Relaxed structures from a DFT study of Br on O's site in SrTiO3 (Pm-3m)

They can include metastable forms and reference structures, such as a clean host or a free molecule. Learned potentials proposed many of the starting structures, and made any amorphous part.

A periodic cell (BrO77Sr26Ti26, charge +1), relaxed in r2SCAN:
130
Lattice="11.72 3.9067 0 0 11.72 -3.9067 3.9067 0 11.72" pbc="T T T"
O 2.098 7.847 -1.961
O 5.765 7.831 -1.959
O 7.839 9.624 -1.957
Ti 5.891 9.847 -1.953
Ti 9.747 9.838 -1.98
O 3.941 9.938 -1.957
O 11.725 9.926 -1.975
O 6.153 11.719 -1.954
O 7.847 13.9 -1.983
Ti 1.992 9.841 -1.949
O 1.857 11.749 -1.941
O 9.625 11.757 -1.938
O 11.737 13.587 -1.933
Ti 9.814 13.738 -1.95
Sr 11.726 8.042 -0.263
Sr 7.786 3.902 -0.092
Sr 3.948 3.97 -0.113
Sr 7.762 7.866 -0.075
O 2.219 1.953 0.012
O 1.944 5.872 -0.002
O 5.852 5.872 -0.007
O 9.53 5.875 0.006
Sr 3.909 7.855 -0.034
O 1.987 9.769 0.002
O 5.871 9.783 0.007
O 9.786 9.762 0.001
Sr 7.848 11.741 0.032
Sr 11.732 11.752 -0.01
O 9.756 13.697 0
Sr 3.959 11.678 0.088
O 2.408 3.904 1.95
O 9.899 3.945 1.946
Ti 1.928 5.818 1.946
Ti 5.719 5.889 1.938
O 3.881 6.139 1.937
Br 11.734 6.223 1.889
O 2.075 11.732 1.947
O 9.948 11.711 1.944
O 11.74 13.823 1.923
O 4.1 1.564 2.004
Ti 2.377 1.96 1.97
Ti 5.985 2.021 1.965
O 5.562 3.889 1.955
O 7.631 5.506 1.997
Ti 9.369 5.843 1.952
O 1.759 7.804 1.97
O 6.067 7.817 1.958
O 9.339 7.804 1.959
O 11.728 9.478 1.957
O 3.918 9.621 1.962
Ti 1.961 9.738 1.961
Ti 9.739 9.715 1.956
Ti 5.886 9.761 1.969
O 7.814 9.994 1.962
O 5.729 11.729 1.98
O 7.837 13.562 2.015
Ti 9.797 13.65 1.971
O 2.129 1.973 3.902
O 5.943 1.969 3.926
O 1.961 5.846 3.908
O 5.804 5.883 3.917
O 9.611 5.865 3.897
Sr 3.898 7.843 3.929
O 5.877 9.769 3.912
O 9.786 9.767 3.903
Sr 3.911 11.739 3.924
Sr 7.82 11.738 3.925
Sr 11.72 11.738 3.923
O 9.847 13.672 3.896
O 13.678 13.694 3.903
Sr 3.955 3.95 4.013
Sr 7.806 3.873 4.008
Sr 11.743 3.877 3.951
Sr 7.775 7.859 3.99
Sr 11.736 7.979 4.145
O 11.735 5.797 5.777
Ti 9.767 5.863 5.836
O 3.921 9.876 5.848
O 9.696 11.737 5.848
O 13.783 11.742 5.841
Ti 5.871 1.944 5.897
O 3.935 2.079 5.885
O 5.97 3.921 5.886
O 9.678 3.923 5.869
O 3.91 5.79 5.895
Ti 5.882 5.883 5.858
Ti 13.711 5.858 5.857
O 7.798 5.974 5.89
O 5.777 7.837 5.873
O 9.86 7.835 5.875
O 13.601 7.836 5.904
O 7.823 9.711 5.874
Ti 5.859 9.789 5.865
Ti 9.773 9.8 5.878
Ti 13.712 9.804 5.876
O 11.731 9.886 5.869
O 5.948 11.74 5.862
O 11.746 13.606 5.876
Ti 9.769 13.708 5.85
Ti 13.675 13.7 5.856
O 5.828 1.958 7.84
Sr 3.924 3.927 7.798
Sr 7.826 3.925 7.809
Sr 11.735 3.933 7.795
O 13.714 5.846 7.819
O 5.855 5.891 7.818
O 9.768 5.879 7.79
Sr 3.934 7.846 7.813
Sr 7.847 7.848 7.809
Sr 11.743 7.838 7.82
O 5.86 9.795 7.819
O 9.783 9.793 7.814
O 13.669 9.831 7.816
Sr 3.922 11.672 7.766
Sr 7.871 11.705 7.756
Sr 11.747 11.757 7.79
O 13.717 13.681 7.813
O 7.848 2.057 9.678
O 9.868 3.924 9.741
O 7.819 5.788 9.741
Ti 5.898 5.935 9.724
Ti 9.786 5.916 9.727
O 11.713 5.978 9.693
O 13.795 7.833 9.724
Ti 5.883 1.984 9.797
O 5.785 3.932 9.754
O 13.609 3.928 9.774
Ti 13.676 5.896 9.784
O 3.919 1.898 9.921
O 9.779 1.974 11.712

A periodic cell (BrO35Sr12Ti12, charge +1), relaxed in r2SCAN with forces of up to 0.15 eV/Å left:
60
Lattice="3.9067 7.8133 3.9067 3.9067 3.9067 -7.8133 -3.9067 7.8133 -3.9067" pbc="T T T"
O -0.018 9.893 -9.728
O 1.965 9.767 -7.814
O 2.109 13.692 -7.827
Sr 0.021 11.613 -7.693
Sr 3.946 15.648 -7.736
O 0.018 13.637 -5.985
Ti 1.563 5.846 -5.875
Br 3.91 5.885 -5.895
O 1.768 7.798 -5.87
O 3.923 9.619 -5.88
Ti 1.929 9.71 -5.856
Ti 5.83 9.71 -5.886
O 0.006 9.807 -5.892
O 2.003 11.704 -5.875
O 5.82 11.707 -5.857
Ti 1.983 13.675 -5.894
O 3.908 13.681 -5.88
O 1.977 15.639 -5.853
Ti -1.968 9.754 -5.799
Ti 5.835 13.67 -5.823
O 5.827 15.644 -5.85
Sr 3.865 11.692 -3.983
Sr 0.029 11.753 -3.986
O 1.78 5.848 -3.928
Sr 0.003 7.81 -3.902
O -1.729 9.774 -3.884
O 2.006 9.765 -3.91
O 5.871 9.761 -3.907
O 1.897 13.669 -3.927
O 5.655 13.661 -3.893
Sr 3.85 15.666 -3.939
Sr -0.022 3.881 -3.829
Sr 3.96 7.914 -3.783
O -0.007 5.847 -1.952
Ti -1.935 5.919 -1.961
Ti 1.973 5.876 -2.011
O 2.033 7.795 -1.957
O 3.936 9.73 -1.952
O -1.717 11.71 -1.952
O 5.657 11.73 -1.961
O -0.03 13.735 -1.982
Ti 1.816 13.659 -1.98
O 1.901 15.645 -1.951
O 1.946 3.908 -1.949
O -1.801 7.831 -1.938
O 0.194 9.68 -1.905
Ti -1.559 9.777 -1.932
Ti 2.09 9.784 -1.927
Ti 5.891 9.818 -1.922
O 1.937 11.718 -1.95
O 3.714 13.717 -1.938
O -0.015 1.976 -1.789
Sr -0.021 4.042 -0.147
O 1.964 5.853 -0.021
Sr 0.055 7.778 0.035
Sr 3.909 7.814 0.002
O 2.053 9.767 0.025
O 5.821 9.78 0.022
O 1.866 13.679 0.006
Sr 3.851 7.703 3.784

A periodic cell (BrO35Sr12Ti12, charge +1), relaxed in HSE06 with forces of up to 0.17 eV/Å left:
60
Lattice="3.9067 7.8133 3.9067 3.9067 3.9067 -7.8133 -3.9067 7.8133 -3.9067" pbc="T T T"
O 1.879 11.751 -9.757
O -0.02 9.741 -9.714
O 1.982 9.771 -7.813
Sr 0.019 11.68 -7.784
Sr 3.959 11.678 -7.751
O 2.093 13.702 -7.835
Sr 3.953 15.686 -7.711
O 0.018 13.559 -5.982
O 2.009 3.931 -5.864
Ti 1.555 5.797 -5.876
Br 3.906 6.208 -5.934
O -1.831 7.819 -5.876
O 1.575 7.806 -5.874
O 3.931 9.541 -5.869
Ti 1.891 9.678 -5.868
Ti 5.831 9.705 -5.875
O 0.006 9.947 -5.942
O 2.088 11.732 -5.88
O 5.735 11.721 -5.854
Ti 1.99 13.648 -5.9
O 3.904 13.79 -5.892
Ti -1.942 9.803 -5.793
Ti 5.841 13.672 -5.815
O 1.86 15.659 -5.837
Sr 3.863 11.684 -3.998
Sr 0.035 11.777 -4.017
Sr 3.85 15.673 -3.968
O 1.806 5.847 -3.922
Sr -0.008 7.803 -3.896
O -1.709 9.758 -3.898
O 1.964 9.768 -3.925
O 5.877 9.758 -3.914
Sr 7.753 11.663 -3.941
O 1.917 13.672 -3.919
O 5.633 13.652 -3.891
Sr -0.022 3.887 -3.819
Sr 3.959 7.987 -3.704
O -1.88 3.922 -1.958
O 1.855 3.908 -1.954
Ti 2.007 5.937 -2.021
Ti -1.938 5.951 -1.974
O -0.016 5.993 -1.959
O 2.163 7.79 -1.953
O 3.914 9.928 -1.987
O -1.546 11.716 -1.956
Ti 1.804 13.732 -1.986
O -0.02 13.888 -1.977
O 0.171 9.45 -1.893
Ti -1.549 9.783 -1.925
Ti 5.899 9.801 -1.902
Ti 2.054 9.87 -1.915
O 1.715 11.698 -1.946
O 3.721 13.412 -1.904
O 0.001 1.88 -1.788
Sr -0.002 4.132 -0.251
O 1.964 5.851 -0.012
Sr 3.9 7.853 0.021
O 2.051 9.773 0.018
O 5.792 9.789 0.01
O 1.868 13.709 0.005

A periodic cell (BrO35Sr12Ti12, net moment 1 μB), relaxed in HSE06 with forces of up to 0.11 eV/Å left:
60
Lattice="3.9067 7.8133 3.9067 3.9067 3.9067 -7.8133 -3.9067 7.8133 -3.9067" pbc="T T T"
O 1.867 11.76 -9.752
O -0.017 9.735 -9.707
O 1.991 9.776 -7.817
Sr 0.02 11.693 -7.787
O 2.082 13.706 -7.834
Sr 3.956 11.683 -7.749
Sr 3.951 15.688 -7.717
O 0.003 9.958 -5.951
O 0.02 13.557 -5.976
O 2.028 3.943 -5.867
Ti 1.551 5.822 -5.879
Br 3.904 6.227 -5.948
O -1.823 7.825 -5.882
O 1.557 7.806 -5.881
O 3.924 9.536 -5.863
Ti 1.904 9.706 -5.874
Ti 5.842 9.716 -5.87
O 2.093 11.721 -5.88
O 5.723 11.721 -5.856
Ti 1.986 13.672 -5.897
O 3.906 13.801 -5.906
Ti -1.936 9.794 -5.803
Ti 5.841 13.678 -5.817
O 1.851 15.661 -5.83
Sr 3.861 11.696 -3.998
Sr 0.028 11.778 -4.018
Sr 3.848 15.685 -3.967
O 1.816 5.862 -3.923
Sr -0.008 7.809 -3.9
O -1.697 9.764 -3.897
O 1.958 9.767 -3.919
O 5.882 9.763 -3.91
Sr 7.755 11.669 -3.941
O 1.928 13.67 -3.921
O 5.615 13.659 -3.894
Sr -0.016 3.889 -3.822
Sr 3.96 7.994 -3.704
O -1.87 3.933 -1.963
O 1.847 3.922 -1.956
Ti -1.948 5.948 -1.976
Ti 2.003 5.932 -2.018
O -0.014 6.013 -1.968
O 3.918 9.953 -1.999
O -1.54 11.721 -1.956
Ti 1.808 13.717 -1.985
O -0.026 13.904 -1.982
O 2.183 7.803 -1.946
O 0.174 9.444 -1.881
Ti -1.553 9.78 -1.927
Ti 5.891 9.82 -1.911
Ti 2.05 9.858 -1.922
O 1.695 11.702 -1.948
O 3.716 13.395 -1.888
O 0.001 1.878 -1.774
Sr 0 4.149 -0.262
O 1.959 5.858 -0.02
Sr 3.903 7.859 0.026
O 2.067 9.782 0.02
O 5.778 9.801 0.013
O 1.856 13.72 0.004

A periodic cell (BrO35Sr12Ti12, charge +1), relaxed in DD-RSH-CAM with forces of up to 0.19 eV/Å left:
60
Lattice="3.9067 7.8133 3.9067 3.9067 3.9067 -7.8133 -3.9067 7.8133 -3.9067" pbc="T T T"
O 1.921 11.746 -9.755
O -0.025 9.772 -9.717
O 1.974 9.771 -7.813
Sr 0.026 11.677 -7.768
Sr 3.959 11.671 -7.755
O 2.117 13.702 -7.836
Sr 3.951 15.693 -7.709
O 0.018 13.579 -5.984
O 1.963 3.934 -5.864
Ti 1.544 5.803 -5.875
Br 3.903 6.18 -5.923
O -1.858 7.82 -5.87
O 1.59 7.807 -5.874
O 3.937 9.556 -5.877
Ti 1.899 9.683 -5.869
O 0.008 9.928 -5.929
O 2.072 11.737 -5.877
O 5.75 11.724 -5.857
Ti 1.992 13.655 -5.902
O 3.906 13.772 -5.886
Ti -1.945 9.799 -5.794
Ti 5.839 13.676 -5.812
O 1.881 15.661 -5.845
Sr 3.862 11.672 -4.001
Sr 7.75 11.662 -3.954
Sr 0.035 11.781 -4.017
Sr 3.845 15.682 -3.967
O 1.79 5.846 -3.923
Sr -0.004 7.805 -3.896
O -1.701 9.761 -3.898
O 1.973 9.768 -3.93
O 5.879 9.765 -3.915
O 1.913 13.672 -3.921
O 5.622 13.653 -3.887
Sr -0.027 3.884 -3.819
Sr 3.962 7.997 -3.704
O -1.901 3.922 -1.955
O 1.868 3.904 -1.956
Ti -1.942 5.949 -1.97
Ti 2.003 5.925 -2.023
O -0.019 5.972 -1.967
O 2.148 7.778 -1.954
O 3.911 9.897 -1.976
O -1.559 11.709 -1.956
Ti 1.813 13.724 -1.983
O -0.016 13.862 -1.974
O 0.174 9.482 -1.899
Ti -1.543 9.779 -1.926
Ti 5.886 9.807 -1.905
Ti 2.051 9.853 -1.917
O 1.748 11.694 -1.947
O 3.72 13.452 -1.911
O -0.002 1.897 -1.792
Sr -0.005 4.14 -0.258
O 1.967 5.851 -0.015
Sr 3.905 7.852 0.025
O 2.043 9.772 0.019
O 5.805 9.793 0.007
O 1.861 13.708 0.014
Ti 1.936 5.801 1.936

A periodic cell (BrO35Sr12Ti12, net moment 1 μB), relaxed in DD-RSH-CAM with forces of up to 0.20 eV/Å left:
60
Lattice="3.9067 7.8133 3.9067 3.9067 3.9067 -7.8133 -3.9067 7.8133 -3.9067" pbc="T T T"
O 1.9 11.757 -9.751
O -0.018 9.759 -9.712
O 1.985 9.776 -7.816
Sr 0.021 11.68 -7.773
Sr 3.957 11.686 -7.753
O 2.096 13.7 -7.835
Sr 3.952 15.689 -7.72
O 0.016 13.571 -5.985
O 1.991 3.943 -5.867
Ti 1.551 5.827 -5.881
Br 3.904 6.2 -5.938
O -1.851 7.827 -5.878
O 1.573 7.808 -5.88
O 3.927 9.552 -5.867
Ti 1.909 9.709 -5.873
O 0.004 9.941 -5.942
O 2.075 11.721 -5.879
O 5.741 11.723 -5.857
Ti 1.986 13.676 -5.899
O 3.907 13.784 -5.9
Ti -1.935 9.791 -5.803
Ti 5.838 13.679 -5.817
O 1.871 15.662 -5.837
Sr 3.861 11.697 -3.999
Sr 7.753 11.662 -3.955
Sr 0.025 11.778 -4.016
Sr 3.85 15.689 -3.964
O 1.804 5.857 -3.922
Sr -0.005 7.811 -3.9
O -1.7 9.764 -3.896
O 1.972 9.768 -3.919
O 5.878 9.767 -3.913
O 1.918 13.675 -3.922
O 5.619 13.657 -3.895
Sr -0.016 3.891 -3.822
Sr 3.959 7.996 -3.703
O -1.884 3.933 -1.96
O 1.86 3.919 -1.953
Ti -1.953 5.948 -1.975
Ti 1.999 5.927 -2.021
O -0.017 5.994 -1.966
O 2.162 7.8 -1.952
O 3.92 9.924 -1.989
O -1.558 11.72 -1.953
Ti 1.813 13.713 -1.986
O -0.026 13.882 -1.981
O 0.178 9.478 -1.889
Ti -1.551 9.782 -1.926
Ti 5.886 9.824 -1.913
Ti 2.05 9.852 -1.921
O 1.73 11.704 -1.949
O 3.714 13.437 -1.893
O 0 1.894 -1.778
Sr 0 4.146 -0.258
O 1.96 5.858 -0.021
Sr 3.901 7.858 0.025
O 2.063 9.782 0.021
O 5.789 9.799 0.015
O 1.853 13.719 0.005
Ti 1.943 5.813 1.943

A periodic cell (BrO35Sr12Ti12, charge +1), relaxed in r2SCAN:
60
Lattice="3.9067 7.8133 3.9067 3.9067 3.9067 -7.8133 -3.9067 7.8133 -3.9067" pbc="T T T"
O 1.868 11.757 -9.758
O -0.014 9.733 -9.706
O 1.988 9.776 -7.819
Sr 0.018 11.688 -7.791
O 2.094 13.708 -7.834
Sr 3.959 11.679 -7.75
Sr 3.948 15.685 -7.714
O 0.024 13.553 -5.974
O 2.02 3.937 -5.866
Ti 1.563 5.801 -5.872
Br 3.907 6.202 -5.933
O -1.821 7.82 -5.875
O 1.57 7.801 -5.875
O 3.92 9.524 -5.867
Ti 1.905 9.686 -5.869
Ti 5.837 9.712 -5.873
O 0.004 9.953 -5.943
O 2.098 11.721 -5.881
O 5.721 11.713 -5.851
Ti 1.988 13.653 -5.893
O 3.906 13.8 -5.894
Ti -1.942 9.803 -5.802
Ti 5.842 13.676 -5.818
O 1.854 15.658 -5.828
Sr 3.865 11.687 -3.989
Sr 0.036 11.774 -4.015
Sr 3.848 15.675 -3.962
O 1.812 5.856 -3.929
Sr -0.012 7.803 -3.901
O -1.705 9.765 -3.896
O 1.962 9.772 -3.92
O 5.881 9.755 -3.908
Sr 7.759 11.667 -3.933
O 1.925 13.667 -3.921
O 5.627 13.661 -3.89
Sr -0.027 3.887 -3.83
Sr 3.958 7.98 -3.709
O -1.875 3.927 -1.962
O 1.848 3.919 -1.965
Ti -1.944 5.943 -1.97
Ti 2.003 5.93 -2.013
O -0.008 6.009 -1.973
O 3.922 9.946 -1.988
O -1.534 11.713 -1.96
Ti 1.81 13.719 -1.978
O -0.031 13.899 -1.983
O 2.186 7.802 -1.945
O 0.175 9.425 -1.888
Ti -1.557 9.778 -1.929
Ti 5.892 9.799 -1.908
Ti 2.046 9.85 -1.923
O 1.69 11.7 -1.946
O 3.715 13.396 -1.902
O -0.001 1.871 -1.783
Sr -0.004 4.136 -0.256
O 1.958 5.853 -0.021
Sr 3.904 7.852 0.025
O 2.052 9.772 0.024
O 5.785 9.79 0.015
O 1.86 13.706 0.006
